Q: What does DFT-LDA give for Ca2Y4AlGaO2 (I4/mmm, tetragonal)?
A: The elastic Debye temperature is 436.6 K.

Task: estimate the HSE06 hybrid DFT result for a neutral vacant O site (Vac_O) (site 3 of 3) in Sc5CO5 (C2/m, monoclinic) (33-atom cell, from the pure elements) (remark: doubtful: it includes the strain energy of another functional's geometry).
Answer: formation energy 6.73 eV

Q: What does r²SCAN+SOC give for Li2WPd9 (P4/mmm, tetragonal)?
A: The volume is 14.6 Å³ per atom.

Task: estimate the r2SCAN meta-GGA result for the (11-20) surface of BaInGe (P3m1) (11.4 Å film).
Answer: density of states within about 0.2 eV of the Fermi level 0.456 states/eV per atom

Q: What does PET-OMat-S+D3(BJ) (machine-learned potential) give for a 2D form of ScSbSe2Te (Cm, monoclinic) (1 layer)?
A: The formation energy is -0.80 eV per atom.

Task: estimate the DFT (PBEsol) result for a (110)-oriented SrYO surface (C2/m, monoclinic) (7.8 Å film).
Answer: density of states within about 0.2 eV of the Fermi level 0.923 states/eV per atom

Q: What does r2SCAN meta-GGA give for a (110)-oriented Y3ZnGa2 surface (P4/mmm, tetragonal) (9.9 Å film)?
A: The mean distance to the nearest neighbour is 3.046 Å, the distance between the film's outermost nuclei is 7.666 Å and the shortest distance between two atoms is 3.020 Å.

Task: estimate the DFT (PBEsol) result for a neutral native In interstitial (In_i) in Ca2Pt3InAl4 (P-4m2, tetragonal) (30-atom cell, from the pure elements).
Answer: formation energy 1.46 eV

Q: What does r2SCAN meta-GGA give for a (100)-oriented Nb3Al2 surface (P4/mbm, tetragonal) (10.4 Å film)?
A: The work function is 4.19 eV.

Task: estimate the r2SCAN meta-GGA result for a (110)-oriented MgYAuCu surface (F-43m, cubic) (9.5 Å film).
Answer: mean distance to the nearest neighbour 2.780 Å, distance between the film's outermost nuclei 7.495 Å and shortest distance between two atoms 2.741 Å

When bulk In2O3 (Ia-3) is measured, the band gap is 2.95 eV (ceramic, diffuse reflectance).
Task: estimate the DFT (PBEsol) result for a (11-20)-oriented In2O3 surface (R-3, rhombohedral) (11.1 Å film).
Answer: theoretical smallest direct gap 1.006 eV

Task: estimate the vdW-DF3-opt2 result for Al substituting for Ga in Ti6Ga2P (P-62m) (1 in 6).
Answer: substitution energy 0.52 eV

Task: estimate the r2SCAN meta-GGA result for a (100)-oriented HfPtPdCu surface (I-4m2, tetragonal) (5.9 Å film).
Answer: mean distance to the nearest neighbour 2.708 Å, distance between the film's outermost nuclei 3.994 Å and shortest distance between two atoms 2.670 Å

Task: estimate the r2SCAN meta-GGA result for Au5Cu3Sn8 (P-3m1, trigonal).
Answer: lattice constant a 4.280 Å and lattice constant c 21.43 Å

Task: estimate the r2SCAN meta-GGA result for a neutral vacant La site (Vac_La) in LaMn2BSi2 (P4/mmm, tetragonal) (24-atom cell).
Answer: mean outward shift of the defect site's first shell of neighbours -0.166 Å and largest shift of a host atom 0.166 Å

Q: What does DFT-LDA give for Al7N4P3 (Cm, monoclinic)?
A: The theoretical widest gap near the Fermi level is 0.503 eV and the theoretical gap between filled and empty levels is 0.503 eV.

Task: estimate the PBEsol+DMFT result for Nb4FeP (P4/mcc, tetragonal).
Answer: largest lasting moment of a d shell in the paramagnet 0.250 μB and largest instantaneous moment of a d shell 1.790 μB

Task: estimate the r2SCAN meta-GGA result for MgPt2Al (P4/mmm, tetragonal).
Answer: lattice constant a 2.906 Å, lattice constant c 7.092 Å, density 12.24 g/cm³, mean distance to the nearest neighbour 2.660 Å and shortest distance between two atoms 2.603 Å

Task: estimate the r2SCAN meta-GGA result for the (110) surface of Hf4ZrC5 (I4/m) (15.5 Å film).
Answer: density of states within about 0.2 eV of the Fermi level 0.116 states/eV per atom

Task: estimate the HSE06 hybrid DFT result for a neutral Ge-on-Si antisite defect (Ge_Si) (site 3 of 4) in Si2CGe (Pmc2_1, orthorhombic) (32-atom cell).
Answer: density of states within about 0.4 eV of the Fermi level 0.042 states/eV per atom

Task: estimate the r²SCAN+rVV10 result for Mn substituting for Ru in RuI3 (P63/mcm) (1 in 6) (remark: doubtful: the cells may be in different spin or electronic states, so their differences needn't come from the stated change).
Answer: substitution energy -1.98 eV

Task: estimate the HSE06 hybrid DFT result for a neutral vacant Pd site (Vac_Pd) (next to 6 Pd and 8 Sc) in MgSc2Pd3 (P4/mmm, tetragonal) (24-atom cell, from the pure elements) (remark: doubtful: it includes the strain energy of another functional's geometry).
Answer: formation energy 2.47 eV

Q: What does DFT (PBEsol) give for a (100)-oriented EuIr2Si2 surface (I4/mmm, tetragonal) (4.1 Å film)?
A: The mean distance to the nearest neighbour is 2.459 Å, the distance between the film's outermost nuclei is 2.228 Å and the shortest distance between two atoms is 2.318 Å.

Task: estimate the r2SCAN meta-GGA result for Fe on the Cd site (Fe_Cd) in zinc blende CdTe (F-43m, cubic) (1 in 16).
Answer: net spin moment of the cell 3.999 μB and largest spin moment on one atom 3.397 μB

Task: estimate the SevenNet-l3i5 (machine-learned potential) result for RuPd3Ni2 (P2/m, monoclinic).
Answer: volume 13.9 Å³ per atom

Q: What does MS1 give for a (100)-oriented ZrS surface (P4/nmm, tetragonal) (12.5 Å film) (remark: doubtful: it includes the strain energy of another functional's geometry)?
A: The surface energy is 1.13 J/m².

Task: estimate the DFT-LDA result for MoIr (P4/mmm, tetragonal).
Answer: density of states within about 0.2 eV of the Fermi level 0.536 states/eV per atom and mean Fermi velocity 7.153 10⁵ m/s

Q: What does DFT (PBEsol) give for Sb substituting for Ge (site 1 of 5) in Sn3Si5C3Ge5 (Pm) (1 in 10)?
A: The density of states within about 0.4 eV of the Fermi level is 0.162 states/eV per atom.

Q: What does r2SCAN meta-GGA give for a neutral native In interstitial (In_i) in ordered In2.5Ga0.5S4 (I-4, tetragonal) (28-atom cell, from the pure elements)?
A: The formation energy is 1.30 eV.

Task: estimate the r2SCAN meta-GGA result for a neutral Al-on-Ge antisite defect (Al_Ge) in Ca3ZnAl3Ge2 (P-62m, hexagonal) (27-atom cell, from the pure elements).
Answer: formation energy 1.10 eV

Task: estimate the mBEEF result for Cd substituting for Al (site 2 of 2) in Ga2Al3P5 (C2) (1 in 9) (remark: doubtful: it includes the strain energy of another functional's geometry).
Answer: substitution energy 2.51 eV

Q: What does DFT (PBEsol) give for the (11-20) surface of InAlAsSb (P3m1) (6.5 Å film)?
A: The ionization energy is 5.05 eV.